Simulation summary

Calculations on wurtzite cadmium selenide with r2SCAN yield an average volume per atom of 28.9 Å³/atom. Experiment gives it a volume of 28.05 Å³/atom (diffraction). Calculations on AlGa$_3$SbAs$_3$ in Pm with PET-OMat-S (machine-learned potential) yield a bulk modulus K of 54 GPa. Calculations on RbLi2Bi in R-3m with PBEsol yield an average volume per atom of 30.8 Å³/atom. Calculations on HfZrRu2Sb2 in P-4m2 with r2SCAN yield an electronic DOS in a window of about ±0.4 eV centered on the Fermi energy of 1.028 states/eV per atom, a highest Γ-point phonon frequency of the simulation cell of 202.8 cm^-1 and a HfRuSb–ZrRuSb mixing energy (F$\bar{4}$3m endmembers as reference) of -0.301 meV/atom. With PBEsol, we obtain for Mg$_5$S$_3$SeTe in Imm2 an average volume per atom of 25.2 Å³/atom. Calculations on Cd$_3$S$_2$Se in P$\bar{4}$m2 with r2SCAN yield a density of 5.017 g cm⁻³, an average nearest-neighbour interatomic distance of 2.575 Å, a unit cell dimension a of 4.221 Å, a unit-cell edge length c of 17.85 Å and a mean distance d$_{avg}$ of the 4 nearest atoms from the Cd site of 2.582 Å. With HSE12, we obtain for Pb4Sn2S2TeSe3 in C2 (remark: doubtful: the cell and its end members may not have kept one structure) a Pb$_2$SnSSe$_2$–Pb$_2$SnSTe$_2$ mixing energy (Imm2 endmembers as reference) of 6.435 meV/atom. With PBE0-1/3, we obtain for GaAl$_3$Sb$_3$As in Pmm2 ((100) in-plane biaxial strain of +1.5%, no out-of-plane cell relaxation) a calculated band gap of 2.26 eV. With r2SCAN, we obtain for Rb$_2$CaMgF$_6$ in Fm$\bar{3}$m an average volume per atom of 15.2 Å³/atom. With CHGNet 0.3.0 (machine-learned potential), we obtain for cubic WSnO$_4$ a lowest optical phonon frequency at Γ (imaginary shown as negative) of -37.16 cm^-1. Calculations on BiCrO$_3$ (bismuth chromite) in R$\bar{3}$c with PBEsol (remark: not the ground state) yield a net magnetization of 0.60 Bohr magnetons per atom. Experiment gives BiCrO3 (C2/c) a saturation moment per atom of 0.01 μB (in a saturating field, approximate weak net moment of antiferromagnet, below 120 K). With r2SCAN, we obtain for ZrSi2CGe2 in Imm2 (+3% biaxial strain in the (100) plane, other dimensions held) an electronic DOS in a window of about ±0.2 eV centered on the Fermi energy of 0.266 states/eV per atom and a mean in-plane stress (negative in compression) of 6.614 GPa. Calculations on BaCd$_2$CuO$_4$ in Amm2 with r2SCAN yield a density of 5.963 g cm⁻³, an average nearest-neighbour interatomic distance of 2.119 Å, a unit cell dimension a of 3.782 Å, a unit-cell edge length b of 6.057 Å, a unit-cell edge length c of 11.91 Å and a Cu–neighbour distance averaged over the 4 closest atoms of 1.987 Å. Calculations on K$_2$NaSbO$_4$ in I$\bar{4}$ with LDA yield an electron band mass of 0.47 mₑ. Calculations on ZnSiN2 in R3m with BLYP+D3(BJ) (remark: without LO-TO splitting) yield a highest-frequency Γ mode without LO–TO splitting of 999 cm^-1. With mBEEF, we obtain for BaCaPd$_2$O$_6$ in Amm2 (remark: doubtful) an electron band mass of 1.25 mₑ. With r2SCAN, we obtain for Ti$_4$C$_3$ in C2/m an electrical resistivity at 300 K of 29.4 μΩ cm. With HSE12s, we obtain for ScAlRu$_2$ in Fm$\bar{3}$m a calculated band gap of 0.00 eV. With OFR2, we obtain for Ta$_3$Nb$_2$N$_5$ in P$\bar{6}$m2 (remark: doubtful: it includes the strain energy of another functional's geometry) a ΔH$_f$ of -1.40 eV atom⁻¹. Calculations on Pb$_3$Si$_4$ in R$\bar{3}$m (lattice parameters set to Sn$_3$Si$_4$ values) with optPBE-vdW yield an electronic DOS in a window of about ±0.4 eV centered on the Fermi energy of 0.128 states/eV per atom. Calculations on CrPt$_5$ in P4/mmm with r2SCAN yield an electronic DOS in a window of about ±0.2 eV centered on the Fermi energy of 1.162 states/eV per atom, a spin polarization P close to the Fermi level of 36.02 % and a highest spin magnetic moment among all atomic sites of 2.941 Bohr magnetons. Calculations on BaRuIrAs$_2$ in I$\bar{4}$m2 with HSE06 yield a lowest optical phonon frequency at Γ (imaginary shown as negative) of 74.18 cm^-1. With rVV10, we obtain for HfSSe in Pmn2$_1$ a calculated minimum direct band gap of 0.818 eV. With HSE06, we obtain for InCrO2 in R-3m (remark: doubtful) a calculated band gap of 0.83 eV. With PET-OMAD-S (machine-learned potential), we obtain for Al3PAs2 in P3m1 (+2% uniaxial strain along [1-100]) an average κ$_L$ at room temperature of 42.74 W/(m·K), a κ$_L$ perpendicular to c at room temperature of 47.81 W/(m·K), a lattice contribution to the c-axis thermal conductivity at room temperature of 32.58 W/(m·K) and an average κ$_L$ at room temperature (isotopically pure) of 42.74 W/(m·K). With PBEsol, we obtain for delta′-dititanium nitride (under biaxial strain of -1% in the (001) plane) an average volume per atom of 12.2 Å³/atom. Experimentally, unstrained Ti2N (I41/amd) has a volume of 12.58 Å³/atom (diffraction). Calculations on HfTiSe$_3$S in C2 with HISS yield a calculated band gap of 1.01 eV. Calculations on CuPd$_2$In in Fm$\bar{3}$m with WC yield a calculated band gap of 0.00 eV. With PBEsol, we obtain for Y$_3$PtZn$_2$ in P$\bar{3}$m1 (lattice parameters set to Sc$_3$PtZn$_2$ values) a ρλ figure of merit for c-axis transport of 15.09 10⁻¹⁶ Ω m². With MACE-MPA-0 (machine-learned potential), we obtain for W$_3$Fe$_5$ in P4/mmm a bulk modulus K of 201 GPa. Calculations on BaCaPBr in R$\bar{3}$m with PBEsol yield an average volume per atom of 32.5 Å³/atom. Calculations on MgRhNi2C in P4/mmm (on the lattice of MgCoNi2C) with PBEsol+DMFT yield a largest local d moment surviving at long times in the paramagnet of 0.065 Bohr magnetons, a max. d-shell μ$_{inst}$ of 1.166 Bohr magnetons and a quasiparticle mass enhancement of 1.193.